DFT results

cubic indium phosphide (#216); PET-OMat-S (machine-learned potential); mean atomic volume 26.5 A^3/atom [experimental value: volume = 25.03 Å³/atom (diffraction)]